DFT results

Within r2SCAN meta-GGA, a Sn atom occupying a Fe lattice site (Sn(Fe)) in L12 Fe₃Ge (4.17% Sn) is found to have an electronic DOS in a window of about ±0.4 eV centered on the Fermi energy of 0.492 states/eV per atom, a spin polarization near the Fermi level of -19.85 %, a M_tot per cell of 60.08 μB and a largest local spin magnetic moment μ_spin of 2.786 μB.

Within rev-vdW-DF2, Hf2ZrS3Se3 (space group Cm) (remark: doubtful) is found to have a conduction-band effective mass of 0.49 mₑ.

A neutral Pd-on-Ga antisite (Pd(Ga)) in intermetallic ScPd₂AgGa₂ (space group #164) (36-atom cell) was studied in DFT (PBEsol), where its electronic DOS in a window of about ±0.4 eV centered on the Fermi energy equals 0.439 states/eV per atom.

SiSbTe₃ (space group #148) was studied in vdW-DF2 (remark: doubtful: it includes the strain energy of another functional's geometry), where its E_form equals -0.01 eV atom⁻¹.

Within r2SCAN meta-GGA, a Te atom occupying a Sb lattice site (Te(Sb)) (site 3 of 4) in In₃AlAs₂Sb₂ (space group #8) (1 in 8) (remark: doubtful) is found to have a substitution energy of 0.03 eV.

YSi2 (space group P6/mmm) was studied in r2SCAN meta-GGA, where its electronic DOS in a window of about ±0.4 eV centered on the Fermi energy equals 0.500 states/eV per atom.

Pb substituting for Al (next to 7 Al, 6 Fe and 1 La) in LaFe5Al7 (space group C2) (1 in 14) was studied in MVS, where its electronic DOS in a window of about ±0.4 eV centered on the Fermi energy equals 0.491 states/eV per atom, its spin polarization near the Fermi level equals -43.16 %, its M_tot per cell equals 23.54 μB and its largest local spin magnetic moment μ_spin equals 2.758 μB.

Ta substituting for Zr in Zr2Cu2GeSiP2 (space group P-4m2) (1 in 8) was studied in HISS, where its electronic DOS in a window of about ±0.4 eV centered on the Fermi energy equals 0.159 states/eV per atom.

A Hf atom occupying a Mo lattice site (Hf(Mo)) in wolframite-type magnesium molybdate (1 in 4) was studied in r2SCAN meta-GGA, where its calculated largest spacing between adjacent energy levels near the Fermi level equals 2.122 eV and its calculated energy separation between the highest filled and lowest empty states equals 0.541 eV. In experiments on undoped MgMoO4 (C2/m), the band gap is 4.97 eV (single crystal, optical absorption edge).

Within r2SCAN meta-GGA, ordered Sn₀.₈Ge₀.₂Te(100) surface (space group #79) (14.7 Å film) is found to have a VBM depth below vacuum of 4.49 eV.

A Hg atom occupying an In lattice site (Hg(In)) in intermetallic Mg₅PdIn (space group #123) (1 in 4) was studied in r2SCAN meta-GGA, where its substitution energy equals -0.07 eV.

Within MS-PBEl, D03 WTa3 (space group Fm-3m) is found to have an electronic DOS in a window of about ±0.4 eV centered on the Fermi energy of 1.027 states/eV per atom.

FrAgSnCl₄F₂ (space group #5) was studied in PET-MAD-S 1.6+D3(BJ) (machine-learned potential), where its E_form equals -1.76 eV atom⁻¹.

Within MGGAC, a sheet of HfSSe (space group #11) (1 layer) is found to have an E_vac − E_CBM of 5.12 eV.

The (001) facet of SrV₂O₆ (strontium metavanadate) (space group #15) (8.4 Å film) was studied in vdW-DF2, where its VBM depth below vacuum equals 6.97 eV.

Within HSE12s, Ba₃Cu₄P₄ (barium copper phosphide) (space group #164) is found to have an electronic DOS in a window of about ±0.4 eV centered on the Fermi energy of 0.350 states/eV per atom.